* marcasite-type RuAs2, +1.5% uniaxial deformation along [010]: PBE+SOC average volume per atom 17 A^3/atom; vs measured: unstrained RuAs2 (Pnnm): volume 16.61 Å³/atom (diffraction)
* Nb3In (Pm-3n): DFT-PBEsol lattice parameter a 5.259 Å, density 8.986 g/cm^3, average nearest-neighbor distance 2.707 Å; vs measured: a = 5.303 Å (diffraction)
* Ge3Sc2Se3Te3 (C2/m), +1.6% uniaxial strain along [001]: DFT-PBE elastic strain energy 1.349 meV atom⁻¹, σ (uniaxial, tension positive) 1.030 GPa
* Ca3YFeO6 (R-3c): PBE+U formation energy per atom -3.0 eV atom⁻¹
* InGa4N5 (R3m): GFN1-xTB (tight binding) bulk modulus K 94 GPa
* GeBiSbTe4 (R3m), -1% (0001) biaxial strain: DFT-PBEsol (0001) out-of-plane strain 1.154 %
* WMo2S6, 2D sheet, biaxially strained in plane by +3.6%: Stillinger-Weber (force field) elastic strain energy 29.00 meV atom⁻¹, average in-plane stress (tensile positive) 4.184 N/m
* moissanite-6H (SiC), under +5.4% shear between [11-20] and [0001]: HSE06@PBE computed energy band gap 2.6 eV; vs measured: unstrained SiC (6H, P63mc): band gap 3.03 eV (0 K, indirect)
* HfSe2, 2D sheet, ΔL/L0 = +2.4% along the in-plane direction orthogonal to a shortest lattice vector, other dimensions clamped: DFT-PBEsol computed energy band gap 0.5 eV
* HfTiSe4 (P-4m2), at 2 GPa: DFT-PBE average volume per atom 22 A^3/atom
* AlNbO4 (Cmmm): DFT-r2SCAN computed min. direct gap 1.972 eV
* HfCd2 (Fd-3m): DFT-r2SCAN average volume per atom 21 A^3/atom
* Sr2SbF (P4/mmm): DFT-PBEsol shear modulus (VRH average) 28.61 GPa, E_VRH 69.73 GPa, elastic tensor component C11 82.34 GPa, elastic tensor component C12 35.15 GPa, elastic tensor component C13 14.23 GPa, elastic tensor component C33 81.85 GPa
* HgVF4 (I41md): PBE+U average volume per atom 16 A^3/atom
* TaO2H (P4/mmm), lattice parameters set to TaO2F values: HSE06@PBE computed min. direct gap 2.931 eV
* Li2PtC2 (P-3m1), +1% axial strain along [11-20] at fixed cross-section: SevenNet-0 (machine-learned potential) elastic strain energy 0.213 meV atom⁻¹, σ (uniaxial, tension positive) 0.471 GPa